Simulation summary

| Crystal | Symmetry | Case | Theory | Remark | Result | lab value |
|---|---|---|---|---|---|---|
| Au<sub>2</sub>CdSiSeS<sub>2</sub>Te | Cm | - | CAM-B3LYP | - | maximum zone-centre phonon frequency ω<sub>max</sub> of the modelled cell 489.9 1/cm | - |
| hexagonal ZnSe | - | - | WC | - | atomic volume 23.0 Å³ per atom | volume 22.39 Å³/atom (diffraction) |
| Re2STe3 | P-3m1 | - | rVV10 | - | E<sub>form</sub> 0.16 eV atom⁻¹ | - |
| HgPb<sub>3</sub>Se<sub>3</sub>Te | R3m | - | GGA-PBEsol | - | lowest optical-branch frequency at the BZ center (negative for an imaginary mode) 31.06 1/cm | - |
| InSn | P4/mmm | under 3 GPa | optB88-vdW | - | lowest optical-branch frequency at the BZ center (negative for an imaginary mode) 21.07 1/cm | - |
| SrPbN<sub>2</sub> | I-42d | - | WC | without LO-TO splitting | highest Γ-point phonon frequency 525 1/cm | - |
| SnTiO3 | P21/m | -1.2% biaxial strain in the (010) plane | r2SCAN+rVV10 | - | maximum first-shell bond length around tin 2.252 Å; strain along the (010) plane normal 0.593 % | - |
| NiAu3 | P4/mmm | - | OFR2 | - | DOS within ~0.2 eV of E<sub>F</sub> 0.611 states/eV per atom; average Fermi velocity 4.314 10⁵ m/s | - |